We ran optB86b-vdW on a Te atom occupying a S lattice site (site 1 of 2) in S2 Se1 Zn3 in P6_3mc, hexagonal (substitution level 1/16) and found that its calculated maximum gap around the Fermi energy is 1.448 eV and its calculated occupied-unoccupied gap is 1.448 eV. We ran GW (G0W0 from r2SCAN) on a neutral O vacancy defect (5-fold site) in Au1 O2 Sr1 in C2/m, monoclinic (simulation box of 24 atoms) and found that its calculated maximum gap around the Fermi energy is 2.807 eV and its calculated occupied-unoccupied gap is 2.807 eV. We ran HSE12 on Si substituting for Sn in antiperovskite Ca3SnO in Pm-3m (1 in 8) and found that its calculated maximum gap around the Fermi energy is 0.592 eV and its calculated occupied-unoccupied gap is 0.592 eV. When a Zn atom occupying a Cd lattice site (site 4 of 4) in Cd2 Hg1 Te3 in P3m1, trigonal (substitution level 1/12) is calculated with HSE06, the calculated maximum gap around the Fermi energy is 0.785 eV and the calculated occupied-unoccupied gap is 0.785 eV. When Br6 Hf1 Li2 in P-31m, trigonal is calculated with DD-PBE0, the calculated maximum gap around the Fermi energy is 5.065 eV and the calculated occupied-unoccupied gap is 5.065 eV. We ran TASK on a neutral In vacancy defect (site 2 of 2) in Ga1 In2 N3 in P31m, trigonal (simulation box of 36 atoms) and found that its calculated maximum gap around the Fermi energy is 0.529 eV and its calculated occupied-unoccupied gap is 0.162 eV. When a Pd atom occupying a Zn lattice site in orthorhombic perovskite zinc metagermanate (substitution level 1/8) is calculated with HSE06, the calculated maximum gap around the Fermi energy is 2.690 eV, the calculated occupied-unoccupied gap is 2.690 eV, the net spin magnetic moment per cell is 2 Bohr magnetons and the highest spin magnetic moment among all atomic sites is 1.369 Bohr magnetons. When F substituting for O (next to 4 Mg and 2 Ni) in MgNiO2 in Pmmm (1 in 24) is calculated with r²SCAN, the calculated maximum gap around the Fermi energy is 2.327 eV and the calculated occupied-unoccupied gap is 0.000 eV. We ran CAM-B3LYP on F8 Mn3 Zn1 in C222, orthorhombic (remark: not the ground state) and found that its calculated maximum gap around the Fermi energy is 6.958 eV, its calculated occupied-unoccupied gap is 6.958 eV and its highest spin magnetic moment among all atomic sites is 4.488 Bohr magnetons. When an As atom occupying a N lattice site (site 6 of 7) in Ga2 In2 N7 Sc3 in R3m, rhombohedral (doped with 3.57% arsenic) is calculated with HISS, the calculated maximum gap around the Fermi energy is 2.402 eV and the calculated occupied-unoccupied gap is 2.402 eV. We ran AM05 on zinc diphosphide in Pna2_1, orthorhombic and found that its calculated maximum gap around the Fermi energy is 1.432 eV and its calculated occupied-unoccupied gap is 1.432 eV. Experimentally, ZnP2 (black modification (type 2)) has a band gap of 1.6 eV (single crystal, 2 K, from C exciton series, E parallel to c). When CrVO4-type indium phosphate is calculated with PBE0, the calculated maximum gap around the Fermi energy is 5.208 eV and the calculated occupied-unoccupied gap is 5.208 eV. Measurements on InPO4 (Cmcm) find a band gap of 4.5 eV (orthorhombic). We ran MS0 on La1 O9 Ta3 in Pnma, orthorhombic and found that its calculated maximum gap around the Fermi energy is 3.121 eV and its calculated occupied-unoccupied gap is 3.121 eV. Measurements on La1 O9 Ta3 (perovskite) find a band gap of 3.87 eV. We ran r²SCAN on a Bi atom occupying a Cu lattice site in åkermanite-type Sr2CuSi2O7 (substitution level 1/4) and found that its calculated maximum gap around the Fermi energy is 1.650 eV and its calculated occupied-unoccupied gap is 0.000 eV. We ran r2SCAN0 on Cd2 Pb2 S1 Se3 in P1, triclinic and found that its calculated maximum gap around the Fermi energy is 2.852 eV and its calculated occupied-unoccupied gap is 2.852 eV. We ran HSE06 on a neutral N vacancy defect in Ca1 N2 Zr1 in R-3m, rhombohedral (simulation box of 28 atoms) and found that its calculated maximum gap around the Fermi energy is 1.335 eV and its calculated occupied-unoccupied gap is 0.000 eV. When a Co atom occupying a Sn lattice site (6-fold site) in tritin tetroxide in P2_1/c, monoclinic (substitution level 1/12) is calculated with r2SCAN+rVV10 (remark: doubtful: the moment doesn't fit the electron count, so bands are partly filled on this k-mesh), the calculated maximum gap around the Fermi energy is 0.827 eV and the calculated occupied-unoccupied gap is 0.000 eV. When Sn3O4 (P21/c) is measured, the band gap is 2.61 eV (nanostructure, diffuse reflectance). When neutral Zn on the Cd site (site 1 of 2) in Cd2 Mg1 O7 Zn4 in Cm, monoclinic (simulation box of 42 atoms) is calculated with HSE06, the calculated maximum gap around the Fermi energy is 2.284 eV and the calculated occupied-unoccupied gap is 2.284 eV. When neutral Ge on the Sn site (3-fold site) in Ge3 S2 Se2 Sn1 in Cm, monoclinic (simulation box of 32 atoms) is calculated with PBEsol0, the calculated maximum gap around the Fermi energy is 1.966 eV and the calculated occupied-unoccupied gap is 1.966 eV. When BaAl4O7 in C2/c is calculated with DSH, the calculated maximum gap around the Fermi energy is 7.700 eV and the calculated occupied-unoccupied gap is 7.700 eV. When Pb4 S3 Sn2 Te3 in P3m1, trigonal is calculated with HSE06, the calculated maximum gap around the Fermi energy is 0.477 eV and the calculated occupied-unoccupied gap is 0.477 eV. When neutral interstitial In in Ga2 In6 S1 Se7 in P3m1, trigonal (simulation box of 48 atoms) is calculated with PBEsol+D3, the calculated maximum gap around the Fermi energy is 0.308 eV and the calculated occupied-unoccupied gap is 0.000 eV. We ran HSE06 on Cd1 O2 Zn1 in I-42d, tetragonal and found that its calculated maximum gap around the Fermi energy is 1.452 eV and its calculated occupied-unoccupied gap is 1.452 eV. We ran r²SCAN on As1 Ga6 P2 Sb3 in P1, triclinic and found that its calculated maximum gap around the Fermi energy is 0.315 eV and its calculated occupied-unoccupied gap is 0.315 eV. When Mo3 S2 Se6 W1 in P-6m2, hexagonal is calculated with GFN1-xTB (tight binding) (remark: doubtful: it relaxed to a cell whose proportions differ from the given one's by over 8%), the calculated maximum gap around the Fermi energy is 0.268 eV and the calculated occupied-unoccupied gap is 0.268 eV. When an Y atom occupying a La lattice site in lanthanum stannate pyrochlore (substitution level 1/8) is calculated with PBEsol, the calculated maximum gap around the Fermi energy is 2.847 eV and the calculated occupied-unoccupied gap is 2.847 eV. As measured, undoped La2Sn2O7 (cubic, Fd-3m) has an optical gap of 3.93 eV (hydrothermal powder, 13 nm crystallites, from absorption edge, UV-vis diffuse reflectance). When Mg1 S5 Se3 Zn7 in Cm, monoclinic is calculated with r2SCAN+D3(BJ)-ATM, the calculated maximum gap around the Fermi energy is 2.389 eV and the calculated occupied-unoccupied gap is 2.389 eV. We ran HISS on neutral Sn on the Cd site in Cd1 O6 Sc2 Sn1 in R3, rhombohedral (simulation box of 40 atoms) (remark: doubtful) and found that its calculated maximum gap around the Fermi energy is 2.911 eV. We ran PBEsol on a neutral Se vacancy defect (next to 3 Cd and 1 Hg) in Cd5 Hg1 S3 Se3 in P3m1, trigonal (simulation box of 48 atoms) and found that its calculated maximum gap around the Fermi energy is 0.434 eV and its calculated occupied-unoccupied gap is 0.434 eV. When Mn2 O7 Ta2 in C2/m, monoclinic is calculated with HSE06 (remark: not the ground state), the calculated maximum gap around the Fermi energy is 4.016 eV, the calculated occupied-unoccupied gap is 4.016 eV and the highest spin magnetic moment among all atomic sites is 4.389 Bohr magnetons. We ran HSE06 on a neutral Ba vacancy defect (14-fold site) in Ba9 Ge4 O1 in C2/m, monoclinic (simulation box of 28 atoms) and found that its calculated maximum gap around the Fermi energy is 0.559 eV and its calculated occupied-unoccupied gap is 0.000 eV. We ran r2SCANh on a neutral P vacancy (site 6 of 8) in InGa2Al5P8 in Pm (32-atom cell) (remark: doubtful) and found that its calculated maximum gap around the Fermi energy is 0.691 eV, its net spin magnetic moment per cell is 0.500 Bohr magnetons and its highest spin magnetic moment among all atomic sites is 0.077 Bohr magnetons.